r2SCAN meta-GGA run on Li₃AsSe₃S in #8 finished: volume = 23.0 Å³ per atom
DFT (PBEsol) run on WPd3 in I4/mmm, -1% uniaxial strain along [110] finished: volume = 14.5 Å³ per atom
r2SCAN meta-GGA run on ordered In₀.₅Al₀.₅Sb in #10 finished: volume = 26.5 Å³ per atom
DFT (PBEsol) run on Li₂O (lithium oxide) in #225, +1.6% biaxial strain in the (110) plane finished: volume = 8.2 Å³ per atom [experimental value: unstrained Li2O (Fm-3m): volume 8.18 Å³/atom (diffraction)]
SG4 run on Nb₂C (diniobium carbide) in #164 finished: volume = 13.8 Å³ per atom
r2SCAN+D3(BJ) run on RuCs₂O₂Cl₄ in #139 finished: volume = 28.1 Å³ per atom
SCAN+rVV10 run on FrInO2 in I-42d, -1% uniaxial strain along [100] finished: volume = 21.3 Å³ per atom
r2SCAN meta-GGA run on ordered Ba₀.₇₅Ca₀.₂₅ in #65 finished: volume = 59.0 Å³ per atom